Calculated properties

compound & space group & experimental value & method & remark & result \\
\hline
Ca$_5$Ga$_2$Al$_3$Sn & P$\bar{6}$m2 & - & r²SCAN & - & 5s orbital population per Sn atom (occupied states) 1.7; barycentre of the filled part of the Sn 5s band referenced to the Fermi energy -6.96 eV; 5p orbital population per Sn atom (occupied states) 4.2; barycentre of the filled part of the Sn 5p band referenced to the Fermi energy -1.48 eV \\
Sc4Rh2Ag & R-3m & - & r²SCAN & - & bulk elastic modulus 105 GPa \\
EuIn$_2$As$_2$ & P6$_3$/mmc & volume 27.42 Å³/atom (90 K, diffraction) & r2SCAN+rVV10 & - & mean atomic volume 27.4 Å³ per atom \\
HfTiCu$_3$ & P4/nmm & - & r²SCAN & metallic, and in good metals electrons carry most of the heat & ratio of bulk modulus to shear modulus 2.33; speed of sound (longitudinal) 4.92 km s⁻¹; transverse elastic wave velocity v$_t$ 2.57 km s⁻¹; average elastic wave velocity v$_m$ 2.88 km s⁻¹; characteristic Debye temperature Θ 351 K; minimum lattice thermal conductivity κ$_{min}$ 0.94 W m-1 K-1 \\
Ca3PuHf2N6 & C2/m & - & r²SCAN & - & onset of opposite-spin states below the top of the valence band 0.95 eV; width of the fully spin-polarized energy window above the CBM 0.12 eV \\
B$_5$H$_{11}$ (pentaborane(11)) & P2$_1$/c & - & r2SCAN+rVV10 & - & average B Bader charge 1.33 e; average H Bader charge -0.61 e \\
Mo3SCl7 & P3m1 & - & HSE & - & calculated E$_g$ (direct) 2.66 eV \\
Cs3U2NpS9 & P-3m1 & - & r2SCAN+rVV10 & - & valence-band effective DOS at 300 K 1.5e+19 per cm³; energy separation to the next valence band of the same spin 0.05 eV; depth of the opposite-spin valence-band top below the VBM 0.06 eV \\
Ga(SH)S & Pna2$_1$ & - & HSE & - & calculated bandgap energy 3.79 eV \\
VIr$_5$ & Cmmm & - & r²SCAN & - & ħω_p (intraband, unscreened) 5.89 eV; minimum unscreened plasma energy over polarizations 4.58 eV; plasmonic quality factor −ε$_1$/ε$_2$ at 633 nm 0.29; solar absorptance α$_s$ (opaque) 26 %; VLT (10 nm film) 8 %; mean interband ε″ (800–2500 nm) 91 \\
HfIrPdGa & I-4m2 & - & r²SCAN & - & formation energy -0.81 eV per atom \\
LaRh2PdB & P4/mmm & - & r²SCAN & - & L* value 79; a* value -2; b* (CIELAB color) 4; colour coordinate C* (CIELAB) 5 \\
CaAgP & P-62m & - & r²SCAN & - & real part of the dielectric constant at a wavelength of 633 nm 14; imaginary permittivity ε″ at 633 nm 5.4 \\
C$_{13}$H$_{18}$BrClO$_3$ & P2$_1$ & - & r2SCAN+rVV10 & - & calculated bandgap energy 4.32 eV \\
CuAu$_{12}$Al$_6$ & R$\bar{3}$ & - & r²SCAN & - & R at λ = 450 nm 68 %; R at λ = 550 nm 71 %; R at λ = 633 nm 72 %; R at λ = 650 nm 72 % \\
RaBeCl$_4$ & Pnna & - & r2SCAN+rVV10 & - & 3p orbital population per Cl atom (occupied states) 5.6; normalized first moment of the occupied Cl 3p projected density of states about the VBM -1.33 eV \\